DFT results

At the r2SCAN level, Cs2KU2Si4O14 (space group Cmmm) shows an average volume per atom of 16.5 A^3/atom. As measured, it has a volume of 16.42 Å³/atom (296 K, diffraction).
According to r2SCAN, TiTaGaC (space group R3m) has an average volume per atom of 13.8 A^3/atom.
According to r²SCAN+D4, PNH3Br3 (space group P-1) has an average volume per atom of 20.0 A^3/atom.
At the r²SCAN+U level, Fe3Si2O5(OH)4 (space group P31m) shows an average volume per atom of 10.4 A^3/atom.
At the HSEsol level, Cs2KSb (space group F-43m) shows an average volume per atom of 42.7 A^3/atom.
According to PBE, Ca5Ag3 (space group I4/mcm) has an average volume per atom of 30.0 A^3/atom. In experiments on it, the volume is 30.32 Å³/atom (diffraction).
According to PBE, hexagonal K2SiF6 (space group P63mc) has an average volume per atom of 15.1 A^3/atom. Experimentally, it has a volume of 14.16 Å³/atom (diffraction).
According to r2SCAN, SrNi3B2 (space group P6/mmm) has an average volume per atom of 11.6 A^3/atom.